DFT (PBEsol) predicts that the (11-20) surface of ScAlO3 [#161] (10.2 Å thin film) (remark: doubtful: it includes the strain energy of another functional's geometry) has a γ_surf of 1.8 J/m2. DFT (PBEsol) gives ordered In0.2Ga0.4Al0.4As [#160] a bulk elastic modulus of 68 GPa. rVV10 gives TaMo3Se8 [Cm] a density of states within about 0.4 eV of the Fermi energy of 0.368 states/eV per atom. DFT-LDA gives In3NAs2 [#156] an enthalpy of formation of 0.0 eV/atom. DFT (r2SCAN) predicts that TiMoAl4 [#38] (-1% biaxial strain in the (010) plane, indexed on the ordered cell) has a density of states within about 0.4 eV of the Fermi energy of 0.567 states/eV per atom. DFT (r2SCAN) gives Sn2Si4C5Ge [#8] a mean atomic volume of 14 Å³ per atom. PBE+D3(BJ) gives ordered HfSe1.2Te0.8 [#156] a bulk elastic modulus of 33 GPa. Stillinger-Weber (force field) gives Cd5HgSe3Te3 [#8] (remark: without LO-TO splitting) a highest phonon wavenumber at q = 0 (without LO–TO splitting) of 234 1/cm. DFT (r2SCAN) predicts that P substituting for N (site 4 of 6) in In2GaAl3N6 [P3m1] (1 in 18) has a ΔE_sub of 2.7 eV. WC predicts that a (0001) surface slab of Lu2O3 (about 12 Å thick, with selenium in place of the outermost oxygen) has an electron affinity χ of 5.0 eV. DFT (PBE) predicts that the (10-10) surface of VNbC2 [#166] (5.3 Å thin film) has a density of states within about 0.2 eV of the Fermi energy of 0.507 states/eV per atom. PBE+D3(BJ) gives a nanosheet of 6R-TaS2 [#160] (1L nanosheet) a cleaving energy of 0.6 J/m2. DFT (PBE) gives a (111) surface slab of MnPt3 (about 9 Å thick, with tantalum in place of the outermost manganese) an electron work function of 5.4 eV. HSE06@PBE gives the (11-20) surface of Li2TaSbO6 [#148] (7.8 Å thin film) an ionization potential (IP) of 8.5 eV. DFT (PBE) predicts that titanium on the scandium site (site 1 of 2) in ordered Sc0.5In0.25Al0.25N [#10] ((001) biaxial strain ε∥ = -0.5% (ordered-cell indexing), 1 of 8 sublattice sites) has a calculated largest eigenvalue gap in the neighborhood of the Fermi level of 1.264 eV and a calculated E_gap (HOMO-LUMO) of 0.000 eV. revTPSS predicts that a sheet of Sn2GeSe6 [C2/m] (3 layers) has an electron affinity χ of 5.5 eV. DFT (r2SCAN) predicts that a nanosheet of LaOBiS2 (remark: doubtful: it includes the strain energy of another functional's geometry) has an enthalpy of formation of -1.9 eV/atom. SevenNet-l3i5+D3(BJ) (machine-learned potential) predicts that SnGeSi2O8 [Pm] has a bulk elastic modulus of 244 GPa. HSE06@PBE gives a nanosheet of ordered In0.5Ga0.5Se [#8] (3 monolayers) a calculated bandgap energy of 1.8 eV. DFT (PBE) gives the (001) surface of Ni2Cu3 [#12] (4.0 Å thin film) a highest spin magnetic moment among all atomic sites of 0.395 Bohr magnetons. DFT (PBE) gives the (11-20) surface of ordered Hf0.5Zr0.5 [#187] (4.8 Å thin film) an electron work function of 3.3 eV. r2SCAN+D3(BJ)-ATM gives MgZnSnO4 [#74] an enthalpy of formation of -2.1 eV/atom. DFT (PBEsol) predicts that a (001) surface slab of Ta2NbGe4Si2 (film thickness ~13 Å, plane indexed on the ordered lattice) has an electron work function of 4.4 eV. DFT (r2SCAN) predicts that a (010) surface slab of PdNiGeSi (film thickness ~12 Å, plane indexed on the ordered lattice) has an electron work function of 4.8 eV. DFT (r2SCAN) predicts that the (001) surface of cotunnite-type BaCl2 (4.7 Å thin film) has an electron affinity χ of 1.8 eV. DFT-LDA predicts that 4H-CdI2 has a calculated lowest direct bandgap of 2.112 eV. In experiments on it, the smallest direct gap is 3.8 eV (at an unstated temperature, by optical reflectivity, on a single crystal). DFT (r2SCAN) predicts that ordered ZnSe0.5S0.5 [#115] (remark: doubtful: it includes the strain energy of another functional's geometry) has an excess enthalpy over a mechanical mixture of F-43m ZnS and F-43m ZnSe of 10.06 meV per atom. hybrid DFT (HSE06) gives a neutral oxygen vacancy defect (next to 2 Ga and 1 Sc) in ScGa3O6 [#8] (30-atom supercell) a calculated largest eigenvalue gap in the neighborhood of the Fermi level of 2.624 eV and a calculated E_gap (HOMO-LUMO) of 2.624 eV. PBE+D3(BJ) gives ZnSn3O4 [I4mm] a hole conductivity effective mass (directional harmonic mean) of 1.198 mₑ. DFT (PBEsol) gives CdAl2SnSb4 [#8] a lowest ω_opt(Γ) (< 0 if imaginary) of 24.87 1/cm. DFT (r2SCAN) gives a neutral Y vacancy in YGa2 [P6/mmm] (24-atom cell) a density of states within about 0.4 eV of the Fermi energy of 0.443 states/eV per atom. RPBE predicts that the (100) surface of Mo2CoS4 [#12] (16.9 Å thin film) has a density of states within about 0.2 eV of the Fermi energy of 0.574 states/eV per atom.